Computed values

PBEsol gives KS8 (I-4m2) a volume of 28.6 A^3/atom.
r²SCAN+SOC predicts that monoclinic Pt6ScY2Ca3 (C2) has a density of electronic states g(E) within roughly 0.4 eV on either side of the Fermi level of 0.465 states/eV per atom and an energy of mixing ΔE_mix (reference states: CaYPt2 and CaScPt2, both in space group Amm2) of 3.701 meV/atom.
rVV10 gives rhombohedral Sn3SeS5 (R3) (uniaxial [11-20] strain of -0.75%) a volume of 24.1 A^3/atom.
r²SCAN+SOC gives Sc3Pd2Ni (P4/mmm) (-2% uniaxial strain along [110]) (remark: doubtful) an energy relative to the unstrained structure of 2.334 meV/atom.
PET-MAD-S 1.6 (machine-learned potential) gives wurtzite CdSe (P63mc) (remark: without LO-TO splitting) a highest-frequency Γ mode without LO–TO splitting of 184 cm-1.
PBEsol predicts that cubic WCs2Br6 (Fm-3m) (remark: doubtful: a missing or small moment may come from starting with too little spin, or none) has a density of electronic states g(E) within roughly 0.2 eV on either side of the Fermi level of 1.209 states/eV per atom.
PET-MAD-S 1.6 (machine-learned potential) predicts that monoclinic Ga2S2Te (Cc) (remark: without LO-TO splitting) has a highest-frequency Γ mode without LO–TO splitting of 382 cm-1.
PBEsol gives rhombohedral AuBa2P (R3m) a calculated min. direct gap of 0.858 eV.
HSE06 predicts that rhombohedral Al2InScN4 (R3m) (under biaxial strain of +1.5% in the (0001) plane, other dimensions fixed) has a calculated min. direct gap of 3.678 eV.
B3LYP predicts that trigonal InRaO6I (P312) has a softest optical mode frequency at q = 0 (negative if unstable) of 75.15 cm-1.
r²SCAN+D4 predicts that trigonal Ga6In2Se7S (P3m1) (remark: doubtful: it includes the strain energy of another functional's geometry) has a ΔEf of -0.66 eV atom⁻¹.
EAM (force field) gives cubic Al8Au3Ni (Pm-3m) a volume of 19.0 A^3/atom.
In experiments on unstrained NiTiO3 (R-3), the volume is 10.08 Å³/atom (diffraction). PBEsol gives ilmenite NiTiO3 (R-3) (-0.5% uniaxial strain along [0001]) (remark: not the ground state) a volume of 9.8 A^3/atom.
PET-OMAD-S (machine-learned potential) predicts that tetragonal CaGeP2 (I-42d) has a softest optical mode frequency at q = 0 (negative if unstable) of 64.16 cm-1.
HISS gives monoclinic NbAu3SeS2Te (Cm) a calculated band gap of 1.66 eV.
PET-OMat-S (machine-learned potential) predicts that tetragonal In2P3N5 (I-4m2) (at 2 GPa) (remark: without LO-TO splitting) has a highest-frequency Γ mode without LO–TO splitting of 470 cm-1.